First-principles data

According to r2SCAN, monoclinic LaZrF₇ [P2₁] has a static relative permittivity of 8.1. At the r2SCAN+U and HSE06 level, Na4NiTeO6 [P-1] shows a static relative permittivity of 10.2. According to r2SCAN, rhombohedral calcium stannate [R3̄] has a static relative permittivity of 10.1. Experimentally, CaSnO3 (perovskite, Pnma) has a static permittivity of 14 (ceramic, 293 K, at 1 MHz). According to r2SCAN+U+rVV10 and HSE06, V2Te2O7F2 [P-1] has a static relative permittivity of 15.8. According to r2SCAN, monoclinic ditellurium pentoxide [P2₁] has a static relative permittivity of 14.0. According to r2SCAN+U and HSE06, monoclinic Cu₂CoF₆ [C2/m] has a static relative permittivity of 7.9. According to r2SCAN+U and PBEsol+U, FeCr2S4 [C2/m] has a static relative permittivity of 16.1. As measured, FeCr2S4 (Fd-3m) has a static permittivity of 21.4 (powder, 5 K, kHz dielectric spectroscopy). At the r2SCAN level, triclinic MgSnF₄ [P1̄] shows a static relative permittivity of 25.5. According to r2SCAN, cubic Cd₄Be₃Si₃O₁₂Te [P4̄3n] has a static relative permittivity of 8.0. According to r2SCAN+U and HSE06, Ca3Fe2TiO8 [P21] has a static relative permittivity of 25.1. At the r2SCAN level, rocksaline MgMoN₂ shows a static relative permittivity of 15.2. According to r2SCAN, rhombohedral InZr₂(PO₄)₃ [R3̄c] has a static relative permittivity of 25.2. According to r2SCAN, tetragonal ZnInAlS₄ [I4̄] has a static relative permittivity of 8.4. According to r2SCAN and r2SCAN+rVV10, tetragonal CsAgCl₂ has a static relative permittivity of 7.1. At the r2SCAN and r2SCAN+rVV10 level, orthorhombic K₂P₂S₆ [Immm] shows a static relative permittivity of 7.2. At the r2SCAN level, Ca7Mg2N6 [C2/m] shows a static relative permittivity of 20.2. At the r2SCAN level, triclinic strontium pyroborate [P1̄] shows a static relative permittivity of 7.0. At the r2SCAN+rVV10 and HSE06 level, rhombohedral TlGdS₂ [R3̄m] shows a static relative permittivity of 21.5. At the r2SCAN level, M-type lutetium tantalate shows a static relative permittivity of 19.2. When LuTaO4 (M'-type fergusonite, P2/a, P2/c) is measured, the static permittivity is 16.2 (ceramic, 300 K, infrared reflectivity fit). At the r2SCAN level, orthorhombic Y₃AlS₆ [Cmc2₁] shows a static relative permittivity of 12.4. At the r2SCAN and r2SCAN+rVV10 level, MoS2 [P-6m2] shows a static relative permittivity of 10.3. Measurements on MoS2 (2H, P63/mmc) find a static permittivity of 6.28 (single crystal, along c, 298 K, derived from single-oscillator fit, infrared reflectance). At the r2SCAN level, BiRhF6 [R-3] shows a static relative permittivity of 9.5. At the r2SCAN and r2SCAN+rVV10 level, monoclinic diselenium pentoxide [P2₁/c] shows a static relative permittivity of 9.6. According to r2SCAN, tetragonal Hf₂ZrNi₄Bi₄ [I4̄2m] has a static relative permittivity of 24.3. According to r2SCAN and r2SCAN+rVV10, monoclinic Ba₃SrCa₂S₆ [C2/m] has a static relative permittivity of 12.0. According to r2SCAN, monoclinic Mg₂Te₃O₈ [C2/c] has a static relative permittivity of 14.9. At the r2SCAN and r2SCAN+rVV10 level, orthorhombic Cd₂ZnSe₃ [Imm2] shows a static relative permittivity of 9.8. According to r2SCAN and r2SCAN+rVV10, monoclinic SrCa₂SnTe₄ [P2/m] has a static relative permittivity of 24.9. According to r2SCAN, SiO2 [Cc] has a static relative permittivity of 3.8. In the lab, SiO2 (phase not stated) shows a static permittivity of 3.9. According to r2SCAN+U and HSE06, CrSbO5 [C2/c] has a static relative permittivity of 12.3. At the r2SCAN level, monoclinic SrAgScSe₃ [P2₁/m] shows a static relative permittivity of 17.5. At the PBEsol+U level, rhombohedral MgRhF₆ [R3̄] shows a static relative permittivity of 5.5.